| Formula | Symmetry | Case | measured | Method | Remark | Result |
|---|---|---|---|---|---|---|
| Ti3FePdNi3 | P4mm | - | - | hybrid DFT (HSE06) | - | theoretical Eg 0.0 eV |
| Na3LiO4 | Amm2 | - | - | DFT (r2SCAN) | doubtful: it relaxed to a cell whose proportions differ from the given one's by over 8% | heat of formation -1.2 eV per atom |
| AgIn5Y6 | Cmmm | +1.6% uniaxial strain along [001] | - | DFT (PBEsol) | - | near-Fermi-level density of states (DOS, window half-width ≈ 0.4 eV) 0.665 states/eV per atom |
| Co2Sn3 | P-4c2 | +1% biaxial strain in the (001) plane | - | MACE-MPA-0 (machine-learned potential) | - | average volume per atom 18 A^3/atom |
| H6IrKLi2 | P-3m1 | - | - | DFT (r2SCAN) | - | average volume per atom 13 A^3/atom |
| Se3Ti | Cmcm | at 1 GPa | - | BEEF-vdW | - | average volume per atom 23 A^3/atom |
| CoMoTi | P3m1 | - | - | MACE-MPA-0 (machine-learned potential) | - | lowest zone-centre optic mode frequency (negative when imaginary) 22.13 1/cm |
| Ag3FrNa2Sb2 | R-3m | - | - | DD-PBE0 | - | theoretical Eg 0.8 eV |
| Pb2SeBr2 | R-3m | -2.4% uniaxial strain along [1-100] | - | r²SCAN+rVV10 | - | average volume per atom 32 A^3/atom |
| C2SiTa | Pmm2 | - | - | r²SCAN+rVV10 | - | average volume per atom 12 A^3/atom |
| NiNO2F6 | Cmmm | - | - | r²SCAN+D3(BJ) | - | net spin moment 0.1 μ_B/atom |
| CoCrGaRu | F-43m | - | - | MACE-MPA-0 (machine-learned potential) | - | lowest zone-centre optic mode frequency (negative when imaginary) 163.2 1/cm |
| V3Rh | Pm-3n | - | - | OFR2 | doubtful | near-Fermi-level density of states (DOS, window half-width ≈ 0.2 eV) 0.740 states/eV per atom |
| GeP2 | Pa-3 | - | - | rSCAN | - | near-Fermi-level density of states (DOS, window half-width ≈ 0.4 eV) 0.224 states/eV per atom |
| Nb5Si3 | I4/mcm | - | volume = 16.03 Å³/atom (diffraction) | DFT (PBEsol) | - | average volume per atom 16 A^3/atom |
| BaPb4S5 | Immm | on the lattice of BaPb4Se5 | - | DFT (PBEsol) | - | theoretical Eg^dir 1.174 eV |